Simulation summary

crystal	symmetry	system	method	remark	result	experimental value
intermetallic Cu2NiSn	Pm	uniaxially strained by -1% along [100]	DFT (PBE)	-	volume 14 Å³/atom	unstrained Cu2NiSn (Fm-3m): volume = 13.26 Å³/atom (diffraction)
fcc Ni	-	-	DFT-LDA	-	bulk modulus 256 GPa	bulk modulus = 180 GPa (fcc)
Si-XII	-	-	WC	doubtful: it includes the strain energy of another functional's geometry	energy relative to the diamond structure 121.9 meV/atom	-
Pt2S2SeTe	C2/m	-	r2SCAN+D3(BJ)	-	shortest distance from Te to its first shell of neighbours 2.623 Å; longest distance from Te to its first shell of neighbours 2.681 Å	-
Gd2O2Se	P-3m1	uniaxially strained by +1.5% along [0001]	hybrid DFT (HSE06)	-	net moment 2.8 μB/atom	-
tantalum niobium carbide Ta3Nb5C8	P3m1	-	DFT (r2SCAN)	-	density 9.893 g/cm³; mean distance to the nearest neighbour 2.269 Å; lattice constant a 3.055 Å; lattice constant c 22.92 Å; mean distance from the C site to its 6 nearest neighbours 2.272 Å	-
K2SbNbO6	Fm-3m	-	DFT (PBE)	-	shear modulus (Hill average) 109.0 GPa; Young's modulus (Hill average) 263.0 GPa; elastic constant C11 335.9 GPa; elastic constant C12 55.82 GPa; elastic constant C44 92.16 GPa	-
lead calcium zirconium oxide PbCaZr2O6	P4/mmm	-	DFT (PBE)	-	density 6.053 g/cm³; mean distance to the nearest neighbour 2.251 Å; lattice constant a 5.887 Å; lattice constant c 4.161 Å; mean distance from the Pb site to its 12 nearest neighbours 2.965 Å	-
Ca2CuSbO4	P4/mmm	-	MACE-MPA-0 (machine-learned potential)	-	volume 14 Å³/atom	-
GaSn3	Fm-3m	-	DFT (r2SCAN)	-	volume 25 Å³/atom	-
CoBC	P-6m2	-	PET-OMat-S (machine-learned potential)	-	volume 8 Å³/atom	-
hafnium zirconium molybdenum nitride HfZrMo2N4	P-6m2	(0001)-plane biaxial strain: +2%	PET-OMat-S (machine-learned potential)	-	volume 11 Å³/atom	-
cotunnite (PbCl2)	Pnma	(001)-plane biaxial strain: +4.5%	PET-OMat-S (machine-learned potential)	-	volume 29 Å³/atom	unstrained PbCl2 (Pnma): volume = 25.91 Å³/atom (diffraction)
Al4Se3S	P3m1	-	PBE+D3(BJ)	-	elastic constant C13 9.64 GPa; elastic constant C33 37.37 GPa; elastic constant C44 8.56 GPa; Poisson's ratio (Hill average) 0.252	-
In4Ga2P3As3	Cm	-	PET-OMAD-S (machine-learned potential)	-	shear modulus (Hill average) 30.50 GPa; Young's modulus (Hill average) 78.43 GPa	-
LaCuOS	P4/nmm	uniaxially strained by -1.5% along [110]	DFT (PBEsol)	-	energy relative to the unstrained cell 1.515 meV/atom; uniaxial stress, positive in tension -1.928 GPa	-
nickel oxide NiO	R-3m	-	DFT (PBEsol)	-	bulk modulus 224 GPa	bulk modulus = 170.99 GPa (trigonal, single crystal, 296 K, isothermal, Hill average, ultrasonic pulse)
Zn3SSeTe	Imm2	-	PET-OMat-S (machine-learned potential)	-	lowest optical phonon at the zone centre (negative if imaginary) 54.02 cm⁻¹	-
intermetallic Co2RhAl3	P4/mmm	-	DFT (PBE)	-	density 6.804 g/cm³; mean distance to the nearest neighbour 2.500 Å; lattice constant a 2.914 Å; lattice constant c 8.669 Å; mean distance from the Co site to its 8 nearest neighbours 2.487 Å	-
ZrSnS2Se2	-	atomically thin sheet, in-plane strain: -1.2%, biaxial	DFT-LDA	-	theoretical band gap 0.0 eV	-
MgCdHgSe3	P3m1	-0.8% biaxial strain in the (11-20) plane	mBJ	-	mean electron mass 0.15 m_e	-
chalcopyrite MgSiAs2	-	-	DFT (PBEsol)	-	volume 23 Å³/atom	-
Zr3Si3N8	P-6	-	DFT (r2SCAN)	-	theoretical band gap 2.5 eV	-
Sr2Hg2CTe	P-6	-	DFT (PBE)	-	volume 27 Å³/atom	-